crystal	space group	system	functional	volume [Å³ per atom]	expt.
In2AlN3 (indium aluminum nitride)	P3m1, #156	+1% [0001] uniaxial strain	LAK	14.3	-
ordered PbS0.25Te0.75	R-3m, #166	-3% isotropic strain within the (0001) plane	r2SCAN meta-GGA	31.7	-
VSn2PtS8 (vanadium tin platinum sulfide)	P-3m1, #164	↑↓↑↓ spin stacking of (0001) planes	r2SCAN+rVV10	20.7	-
IrRhSi2	P21/m	-0.5% biaxial strain in the (010) plane	OFR2	13.8	-
intermetallic Hf4PtPd	P4/mmm, #123	-	GGA-PBEsol	18.7	-
Sr2SnIrO6 (strontium tin iridium oxide)	C2/m, #12	-	GGA-PBEsol	12.7	-
intermetallic Sc3Au2Hg	P4/mmm, #123	-	r2SCAN meta-GGA	20.0	-
rock-salt mercuric selenide	Fm-3m, #225	under an applied pressure of 6 GPa	optB88-vdW	22.4	HgSe (F-43m) at ambient pressure: volume 28.07 Å³/atom (diffraction)